{"formula": "TiMo", "sg": "Pm-3m, #221", "xc": "DFT (PBEsol)", "compression modulus [GPa]": 187}
{"formula": "bismuth trioxide", "sg": "Fd-3m, #227", "xc": "rev-vdW-DF2", "compression modulus [GPa]": 39, "measured": "Bi2O3 (alpha, monoclinic, P21/c): bulk modulus 85.4 GPa (powder, 300 K, high-pressure synchrotron XRD)"}
{"formula": "ordered Sn0.5Si0.5O2", "sg": "R-3m, #166", "xc": "rigid-ion Morse (force field)", "compression modulus [GPa]": 98}
{"formula": "Co2PtNi", "sg": "Cmmm, #65", "xc": "MACE-MPA-0 (machine-learned potential)", "compression modulus [GPa]": 221}
{"formula": "VNbC2", "sg": "P-6m2, #187", "xc": "SevenNet-l3i5 (machine-learned potential)", "compression modulus [GPa]": 245}
{"formula": "MnCoFe6", "sg": "Pmm2, #25", "xc": "MACE-MPA-0 (machine-learned potential)", "compression modulus [GPa]": 81}
{"formula": "ordered Sn0.125Si0.875", "sg": "P-43m, #215", "case": "lattice fixed to that of GeSi7", "xc": "DFT (PBEsol)", "compression modulus [GPa]": 107}
{"formula": "VPtNi", "sg": "Pmmm, #47", "xc": "MACE-MPA-0 (machine-learned potential)", "compression modulus [GPa]": 236}
{"formula": "Sr2HfPbO6", "sg": "Fm-3m, #225", "xc": "MACE-MPA-0+D3(BJ) (machine-learned potential)", "compression modulus [GPa]": 147}
{"formula": "SrMg4Si3", "sg": "P4/mmm, #123", "xc": "PET-OMAD-S (machine-learned potential)", "compression modulus [GPa]": 52}
{"formula": "CoZnO2", "sg": "P-6m2", "xc": "MACE-MPA-0 (machine-learned potential)", "compression modulus [GPa]": 118}
{"formula": "Mo4SSe4Te3", "sg": "P3m1, #156", "xc": "PBE+D3(BJ)", "compression modulus [GPa]": 53}
{"formula": "TiRuCN", "sg": "Cm, #8", "xc": "PET-MAD-S 1.6 (machine-learned potential)", "compression modulus [GPa]": 223}
{"formula": "CSi13", "sg": "R3, #146", "xc": "r2SCAN meta-GGA", "compression modulus [GPa]": 106}
{"formula": "Ge2SnTiO6", "sg": "R3m", "xc": "MACE-MPA-0 (machine-learned potential)", "compression modulus [GPa]": 83}
{"formula": "Pd2Ni2SiGe3", "sg": "Pm, #6", "xc": "SevenNet-0 (machine-learned potential)", "compression modulus [GPa]": 145}